Computed values

Task: estimate the r2SCAN meta-GGA result for Ag₇MnO₂ [C2/m, #12].
Answer: V/N 15.2 Å³ per atom

Q: What does DFT (PBE) give for K2NiAs2 [Cmcm]?
A: The V/N is 27.3 Å³ per atom.
When it is measured, the volume is 26.32 Å³/atom (diffraction).

Task: estimate the DFT (PBEsol) result for H₇K₂V [P3m1, #156].
Answer: V/N 14.4 Å³ per atom

Task: estimate the r2SCAN+U+rVV10 result for CoI₄Te₂ [P2/c, #13].
Answer: V/N 36.4 Å³ per atom

Task: estimate the DFT (PBE) result for O₃PbRb₂ [Cmc2₁, #36].
Answer: V/N 21.4 Å³ per atom
Experiment gives it a volume of 20.34 Å³/atom (diffraction).

Q: What does r2SCAN meta-GGA give for Al₃Hf₃Ir₂Pd [P-62m, #189]?
A: The V/N is 17.0 Å³ per atom.

Task: estimate the r2SCAN meta-GGA result for CoFeOsSi [F-43m, #216].
Answer: V/N 12.1 Å³ per atom

Task: estimate the HSEsol result for ordered InI₀.₂₅Br₀.₇₅ [Pmm2, #25].
Answer: V/N 32.2 Å³ per atom

Task: estimate the r2SCAN meta-GGA result for Ca3BN3 [P4/mmm].
Answer: V/N 14.6 Å³ per atom
Experimentally, it has a volume of 14.78 Å³/atom (diffraction).

Q: What does r2SCAN meta-GGA give for EuIr3P [P4/nmm]?
A: The V/N is 17.0 Å³ per atom.

Q: What does HSE06 hybrid DFT give for Cs₂F₆Fe [I4/mmm, #139]?
A: The V/N is 21.0 Å³ per atom.

Q: What does r2SCAN+U give for CoFeNiO₄ [Cm, #8]?
A: The V/N is 10.2 Å³ per atom.